Compound & Space group & System & Functional & Remark & Highest zone-center phonon [cm⁻¹] & measured \\
\hline
tetragonal sodium bismuth titanate & P4/mmm & - & SevenNet-l3i5 (machine-learned potential) & without LO-TO splitting & 769 & - \\
diamond-cubic germanium & Fd$\bar{3}$m & - & GGA-PBE & without LO-TO splitting & 275 & highest zone-centre phonon = 301 cm⁻¹ (diamond type, Raman scattering) \\
orthorhombic ordered Sr$_{0.5}$Ca$_{0.5}$O & Pnma & - & rigid-ion Morse (force field) & without LO-TO splitting & 637 & - \\
hcp aluminum & P6$_{3}$/mmc & strained +1.5% in shear between [1$\bar{1}$00] and [11$\bar{2}$0] & GGA-PBEsol & without LO-TO splitting & 319 & - \\
galena (lead sulfide) & - & ε$_{biax}$ = +0.75% in the (001) plane & GGA-PBE & doubtful; without LO-TO splitting & 51 & unstrained PbS (Fm-3m): highest zone-centre phonon = 65.04 cm⁻¹ (300 K, zone-centre TO phonon) \\
ScInN2 & P-3m1 & +2.4% uniaxial strain along [0001] & GGA-PBE & without LO-TO splitting & 598 & - \\
tetragonal CsAgO & I4/mmm & I$\bar{4}$m2 starting geometry & GGA-PBEsol & without LO-TO splitting & 503 & - \\
trigonal TaAl$_{5}$C$_{4}$Si$_{2}$ & P$\bar{3}$m1 & - & PET-OMat-S (machine-learned potential) & without LO-TO splitting & 603 & - \\
NiB & Pm-3m & - & GGA-PBEsol & without LO-TO splitting & 341 & - \\
SbTe$_{2}$ & - & two-dimensional crystal & GGA-PBEsol & without LO-TO splitting & 194 & - \\
tetragonal RbScCuN$_{2}$ & P$\bar{4}$m2 & - & MACE-MPA-0 (machine-learned potential) & without LO-TO splitting & 474 & - \\
tetragonal Sr$_{2}$HfSnO$_{6}$ & I4/m & +1% [110] uniaxial strain & SevenNet-0+D3(BJ) (machine-learned potential) & without LO-TO splitting & 768 & - \\
SrHfCl2 & P-3m1 & - & PET-MAD-S 1.6 (machine-learned potential) & without LO-TO splitting & 190 & - \\
trigonal Te & P3121 & - & GGA-PBE & without LO-TO splitting & 130 & highest zone-centre phonon = 142 cm⁻¹ (Raman) \\
tetragonal ordered In$_{0.5}$Ga$_{0.5}$N & P$\bar{4}$m2 & -3% (001) biaxial strain, out-of-plane dimension fixed & SevenNet-0 (machine-learned potential) & without LO-TO splitting & 636 & - \\
tetragonal InBP$_{2}$ & P$\bar{4}$m2 & - & GGA-PBE & without LO-TO splitting & 629 & - \\
tetragonal ordered Hf$_{0.5}$Ti$_{0.5}$N & P4/mmm & ε$_{biax}$ = +2% in the (001) plane & GGA-PBE & without LO-TO splitting & 557 & - \\
zinc-blende ZnS & F-43m & - & PBE+D3 & without LO-TO splitting & 302 & highest zone-centre phonon = 277 cm⁻¹ (Raman scattering at room temperature) \\
orthorhombic HfTiW$_{2}$Si$_{4}$ & Pmm2 & - & SevenNet-0 (machine-learned potential) & without LO-TO splitting & 430 & - \\
CrZrCN & R3m & - & SevenNet-0 (machine-learned potential) & not the ground state; without LO-TO splitting & 573 & - \\
wurtzite AlN & P63mc & -1.6% uniaxial strain along [0001] & MEAM (force field) & without LO-TO splitting & 794 & AlN (F-43m): highest zone-centre phonon = 646 cm⁻¹ (film, infrared spectroscopic ellipsometry) \\
orthorhombic Pb$_{5}$C$_{4}$Ge & Imm2 & - & PET-OMat-S (machine-learned potential) & without LO-TO splitting & 494 & - \\
orthorhombic Pb$_{2}$TiZrO$_{6}$ & Amm2 & - & GGA-PBEsol & without LO-TO splitting & 787 & - \\
2H-WSe2 & P63/mmc & -3.6% uniaxial strain along [0001], other dimensions held & optB88-vdW & without LO-TO splitting & 299 & unstrained WSe2 (P63/mmc): highest zone-centre phonon = 310 cm⁻¹ (resonant Raman scattering) \\
hexagonal Cu$_{2}$InGaO$_{4}$ & P$\bar{6}$m2 & +0.75% [0001] uniaxial strain & SevenNet-l3i5+D3(BJ) (machine-learned potential) & without LO-TO splitting & 699 & - \\
orthorhombic ordered Zr$_{0.5}$Ti$_{0.5}$O$_{2}$ & Cmmm & -2.4% (100) biaxial strain, out-of-plane dimension fixed & GGA-PBE & without LO-TO splitting & 818 & unstrained Zr0.5Ti0.5O2 (zirconium titanate, Zr/Ti disordered, Pbcn): highest zone-centre phonon = 790 cm⁻¹ (powder, Raman spectroscopy) \\
CsCl-type LaHg & Pm$\bar{3}$m & - & r²SCAN & without LO-TO splitting & 74 & - \\
orthorhombic InGaAlP$_{3}$ & Imm2 & ε$_{biax}$ = +2% in the (001) plane & GGA-PBE & without LO-TO splitting & 401 & - \\
linnaeite (tricobalt tetrasulfide) & - & ε$_{biax}$ = +1.5% in the (001) plane & MACE-MPA-0 (machine-learned potential) & without LO-TO splitting & 358 & Co3S4 (cubic thiospinel, Fd-3m): highest zone-centre phonon = 389 cm⁻¹ (film, Raman spectroscopy) \\
rock salt potassium chloride & Fm$\bar{3}$m & - & GGA-PBEsol & without LO-TO splitting & 139 & highest zone-centre phonon = 145.4 cm⁻¹ \\
orthorhombic aluminum niobate & Pnc2 & - & GGA-PBE & without LO-TO splitting & 844 & - \\
trigonal ordered MoSe$_{1.5}$Te$_{0.5}$ & P3m1 & ε$_{biax}$ = +1.6% in the (0001) plane & PBE+D3(BJ) & without LO-TO splitting & 338 & - \\